When BaSn2O3 in C2/c (+1.5% shear, axes [001] and [010]) is calculated with HSE06, the calculated E_g (direct) is 2.242 eV.

When YFI2 in P63/mmc (under biaxial strain of +1.5% in the (11-20) plane) is calculated with r2SCAN+D3(BJ), the calculated E_g (direct) is 2.980 eV.

When RbCaAt3 in P63/mmc is calculated with HSE06, the calculated E_g (direct) is 3.302 eV.

When Cs2Te (Pnma) is measured, the band gap is 3.3 eV. When cesium telluride (Cs2Te) in Fm-3m is calculated with WC, the calculated E_g (direct) is 2.611 eV.

We ran r2SCAN0 on barium hexafluoronickelate(IV) (BaNiF6) in R-3m (uniaxial strain ∥ [1-100]: +1%) and found that its calculated E_g (direct) is 4.941 eV.

When Pb5SnS5Se in P3m1 (+1.2% biaxial strain in the (0001) plane) is calculated with r²SCAN, the calculated E_g (direct) is 0.498 eV.

Measurements on unstrained CdS (greenockite, P63mc) find a band gap of 2.4 eV. When NaCl-type cadmium sulfide (+2% (001) biaxial strain, out-of-plane dimension fixed) is calculated with GW (G0W0@HSE06), the calculated E_g (direct) is 2.600 eV.

When Ba2Ag2S2Se in C2/m (under biaxial strain of +3% in the (001) plane) is calculated with HSE06, the calculated E_g (direct) is 2.031 eV, the energy relative to the unstrained structure is 12.97 meV atom⁻¹ and the average in-plane stress (σ_xx + σ_yy)/2 (tensile > 0) is 2.275 GPa.

Measurements on unstrained ScVO4 (I41/amd) find an optical gap of 3.49 eV (77 K, lowest band of the luminescence excitation spectrum). When scheelite scandium vanadate (under biaxial strain of -0.75% in the (001) plane) is calculated with GW (G0W0@r2SCAN), the calculated E_g (direct) is 4.113 eV.

When CdSnTeO6 in P312 (lattice fixed to that of CdGeTeO6) is calculated with LAK, the calculated E_g (direct) is 3.346 eV.

When SrLiSb in P-6m2 is calculated with HSE06, the calculated E_g (direct) is 1.552 eV.

When MgSnAs2 in Pna21 is calculated with DD-r2SCANH, the calculated E_g (direct) is 1.551 eV.

Experimentally, CaF2 (Fm-3m) has a smallest direct gap of 12.1 eV (far-UV reflectance). When cubic calcium fluoride is calculated with HSE12s, the calculated E_g (direct) is 10.21 eV.

We ran TASK on Mg2Ga2Se5 in P-3m1 and found that its calculated E_g (direct) is 1.722 eV.

We ran HISS on ZrSn2S5Se in P3m1 and found that its calculated E_g (direct) is 2.204 eV.

We ran HSE06 on RbKMgH4 in I4mm (P = 10 GPa) and found that its calculated E_g (direct) is 4.931 eV.